Computed values

Task: estimate the r2SCAN+D3(BJ)-ATM result for fcc Ar (Fm-3m).
Answer: calculated minimum direct band gap 9.578 eV
Experimentally, Ar (Fm-3m) has a band gap of 14.3 eV (solid, solid, not at room temperature).

Q: What does HSE06 give for MgCdSn4O6 (Pm)?
A: The calculated minimum direct band gap is 1.799 eV.

Task: estimate the r²SCAN result for Na2AgTl3S6 (#12) (+2.25% biaxial strain in (001), no Poisson relaxation).
Answer: calculated minimum direct band gap 0.503 eV

Task: estimate the LAK result for calcite-type GaBO3 (#167).
Answer: calculated minimum direct band gap 5.323 eV

Task: estimate the PBEsol+D3(BJ) result for wurtzite ZnS (P63mc) (+2.4% shear strain between [1-100] and [11-20]).
Answer: calculated minimum direct band gap 1.927 eV
In experiments on unstrained ZnS (2H, P63mc), the band gap is 3.91 eV (2 K, gap at Gamma).

Task: estimate the HSE06 result for SiBi4Se7 (#164) (biaxially strained by -4.5% in the (0001) plane).
Answer: calculated minimum direct band gap 0.896 eV

Q: What does HSE06 give for pyrochlore In2Si2O7 (biaxially strained by +2% in the (001) plane)?
A: The calculated minimum direct band gap is 3.960 eV, the ΔE vs. the undeformed cell is 11.75 meV per atom and the average of the two in-plane principal stresses (tension taken as positive) is 9.788 GPa.

Q: What does HISS give for FeBr3 (#148)?
A: The calculated minimum direct band gap is 3.225 eV and the maximum local spin moment is 4.149 μ_B.
Experiment gives FeBr3 (R-3) an ordered moment of 4.9 μB (single crystal, for Fe, 4.8 K, single-crystal neutron diffraction).